DFT results

At the DFT-HSE06 level, CoRuVSi3 [R3m, no. 160] (at 12 GPa) shows a volume of 13.1 Å³/atom.

At the r2SCAN+D3(BJ) level, HgNO2 [P21/c] (at 1.5 GPa) shows a volume of 15.5 Å³/atom.

According to N12, Ga2In3P4Sb [Cm, no. 8] has a volume of 24.5 Å³/atom.

At the DFT (LDA) level, Zr2HfSiC4 [P3m1, no. 156] shows a volume of 14.2 Å³/atom.

At the SevenNet-0 (machine-learned potential) level, CoLaSi [P4/nmm, no. 129] shows a volume of 20.1 Å³/atom.

At the SevenNet-l3i5 (machine-learned potential) level, LaAuO3 [Ama2] shows a volume of 15.5 Å³/atom. Experiment gives LaAuO3 (Pbcm) a volume of 15.02 Å³/atom (diffraction).

According to DFT-r2SCAN, Al5AsSb4 [R3m] (+2% uniaxial strain along [1-100]) has a volume of 28.4 Å³/atom.

At the DFT-HSE06 level, InPd2F8 [C2/m, no. 12] (-0.5% uniaxial strain along [010]) shows a volume of 14.2 Å³/atom.

At the HISS+SOC level, SnGe7Si4 [P1, no. 1] (-0.8% biaxial strain in the (001) plane) shows a volume of 22.1 Å³/atom.

At the vdW-DF2 level, BiAsS3 [Pmn21] shows a volume of 27.7 Å³/atom.

At the PET-MAD-S 1.6 (machine-learned potential) level, AuSn2In [P4/mmm] shows a volume of 23.6 Å³/atom.

According to r2SCAN-L, Ta4AlGe [I422] has a volume of 16.9 Å³/atom.